1. zinc-blende CdTe [F-43m]: revPBE average volume per atom 37.4 Å³ per atom; vs observed: volume = 34.01 Å³/atom (diffraction)
2. yttrium gallium garnet [Ia$\bar{3}$d]: DFT-PBE isotropic shear modulus 79.9 GPa, tensile modulus (isotropic) 204 GPa, ν (polycrystalline) 0.278, second-order elastic constant C$_{11}$ 251 GPa, second-order elastic constant C$_{12}$ 105 GPa, second-order elastic constant C$_{13}$ 105 GPa; vs observed: shear modulus = 92 GPa (garnet, single crystal, average from measured elastic constants, Brillouin scattering), Young's modulus = 235 GPa (garnet, single crystal, average from measured elastic constants, Brillouin scattering), Poisson's ratio = 0.28 (garnet, single crystal, average from measured elastic constants, Brillouin scattering), C11 = 287 GPa (single crystal), C12 = 117.3 GPa (ultrasonic velocities)
3. Ru2VSi [Fm-3m]: PBE0 theoretical band gap E$_g$ 0.67 eV
4. erbium orthoferrite [Pnma]: HSE06+D3 average volume per atom 10.8 Å³ per atom; vs observed: volume = 11.15 Å³/atom (diffraction)
5. Nd2Zr2O7 [Fd-3m]: MS2 speed of sound for longitudinal waves 6.83 km/s, transverse elastic wave velocity 3.81 km/s, Debye temp. 527 K; vs observed: Debye temperature = 514 K (pyrochlore, powder, calorimetric, heat capacity)
6. rhodium silicide [P2$_1$/c]: DFT-r2SCAN formation energy -0.82 eV per atom; vs observed: RhSi (P213): formation enthalpy = -122.17 kJ/mol
7. Cs3Sb2I9 [P-3m1]: r2SCANh average volume per atom 47.3 Å³ per atom; vs observed: volume = 45.73 Å³/atom (diffraction)
8. clinopyroxene LiCrGe$_2$O$_6$ [P2$_1$/c]: DFT (LDA) isotropic shear modulus 58.1 GPa, tensile modulus (isotropic) 149 GPa, ν (polycrystalline) 0.286, second-order elastic constant C$_{11}$ 206 GPa, second-order elastic constant C$_{12}$ 96.5 GPa, second-order elastic constant C$_{13}$ 82.9 GPa
9. strontium copper oxide SrCu$_2$O$_2$ [I4$_1$/amd]: DFT-r2SCAN cohesion energy 4.58 eV per atom
10. ThMn12-type titanium beryllide: SCAN average volume per atom 8.6 Å³ per atom
11. CaF2 [Fm-3m]: DFT-HSE06 (remark: without LO-TO splitting) highest-frequency Γ mode without LO–TO splitting 318 cm-1; vs observed: highest zone-centre phonon = 320 cm⁻¹ (fluorite, Raman spectroscopy)
12. palmierite-type barium orthovanadate: revPBE+D3 formation energy -2.84 eV per atom
13. Ba$_3$Er$_2$P$_4$S$_{16}$ [Pbcn]: optB88-vdW (remark: 4f levels left out) theoretical band gap E$_g$ 2.25 eV
14. lutetium nickel carbide LuNiC$_2$ [Amm2]: optB88-vdW speed of sound for longitudinal waves 5.72 km/s, transverse elastic wave velocity 3.29 km/s, Debye temp. 477 K; vs observed: LuNiC2 (monoclinic CDW superstructure, Cm): Debye temperature = 500 K (single crystal, calorimetric, low temperature specific heat)
15. orthorhombic BaI2 [Pnma]: r2SCAN+D3 lattice constant a 8.909 Å, lattice parameter b 5.296 Å, length of lattice vector c 10.712 Å; vs observed: a = 8.922, b = 5.304, c = 10.695 Å (diffraction, on the paper's own axes)
16. CsSbSe2 [P21/c]: DFT-HSE06 theoretical band gap E$_g$ 1.98 eV
17. siderite (iron carbonate): r2SCAN+rVV10 lattice constant a 4.669 Å, length of lattice vector c 15.136 Å; vs observed: a = 4.686, c = 15.362 Å (single crystal, single-crystal X-ray diffraction)
18. silver gold telluride AgAuTe$_4$ [P2/c]: PET-MAD, Reuss's bound at 300 K, on a structure that the potential relaxed and DFT didn't bulk modulus 24 GPa; vs observed: bulk modulus = 41.1 GPa (low-pressure monoclinic P2/c, single crystal, 300 K, high-pressure XRD)
19. zircon-type holmium phosphate: rVV10 (remark: 4f levels left out) theoretical band gap E$_g$ 5.64 eV
20. C-type lanthanum oxide: DFT-r2SCAN lattice constant a 11.406 Å; vs observed: a = 11.4 Å (C-type (cubic Mn2O3 type))
21. rock-salt vanadium nitride: DFT-HSE06 theoretical band gap E$_g$ 1.35 eV; vs observed: band gap = 0 eV (NaCl type, a metal, no gap)
22. rock-salt LaS [Fm-3m]: HSEsol bulk modulus 94 GPa; vs observed: bulk modulus = 89 GPa (powder, synchrotron X-ray diffraction in a diamond anvil cell)
23. cubic calcium zirconate [Pm$\bar{3}$m]: BLYP lattice constant a 4.168 Å; vs observed: a = 4.02 Å (diffraction)
24. iron orthosilicate [Pnma]: rev-vdW-DF2 average volume per atom 10.7 Å³ per atom; vs observed: volume = 10.78 Å³/atom (296 K, diffraction)
25. intermetallic Ti$_2$Ag [I4/mmm]: vdW-DF-cx formation energy -0.07 eV per atom; vs observed: formation enthalpy = -6.901 kJ/mol (powder, direct synthesis calorimetry)
26. B2 HfRu [Pm$\bar{3}$m]: vdW-DF2 formation energy -0.81 eV per atom; vs observed: formation enthalpy = -183.6 kJ/mol (calorimetry)
27. half-Heusler ZrCoSb: DFT-HSE06 theoretical smallest valence-to-conduction band separation at the same k-point 2.54 eV
28. LiCAF [P$\bar{3}$1c]: RPBE isotropic shear modulus 32.4 GPa, tensile modulus (isotropic) 82.0 GPa, ν (polycrystalline) 0.264, second-order elastic constant C$_{11}$ 100 GPa, second-order elastic constant C$_{12}$ 34.7 GPa, second-order elastic constant C$_{13}$ 39.3 GPa; vs observed: Young's modulus = 110 GPa (single crystal)
29. perovskite potassium nickel trifluoride: MS2 formation energy -2.40 eV per atom
30. tetragonal dimanganese boride [I4/mcm]: vdW-DF2 average volume per atom 9.3 Å³ per atom; vs observed: volume = 9.29 Å³/atom (diffraction)
31. hcp Dy [P63/mmc]: vdW-DF2 (remark: 4f moments left out) total magnetic moment per atom 0.00 Bohr magnetons per atom; vs observed: saturation moment per atom = 10 μB
32. Sb5O7I [P21/c]: DFT-PBEsol (remark: it relaxed far from the starting structure) average volume per atom 18.6 Å³ per atom; vs observed: volume = 19.20 Å³/atom (diffraction)